First-principles data

At the LDA level, orthorhombic Sc2BiSbO8 in Immm shows a volume of 12.0 Å³/atom. Experimentally, Ba2Si3O8 (P21/c) has a volume of 15.64 Å³/atom (diffraction). According to rigid-ion Morse (force field), monoclinic dibarium trisilicate (Ba2Si3O8) in P21/c has a volume of 16.2 Å³/atom. At the PBEsol level, monoclinic AuAlSe2 (gold aluminum selenide) in C2/m shows a volume of 22.6 Å³/atom. According to PBEsol, tetragonal intermetallic Ta6WMo in I4/mmm has a volume of 17.0 Å³/atom.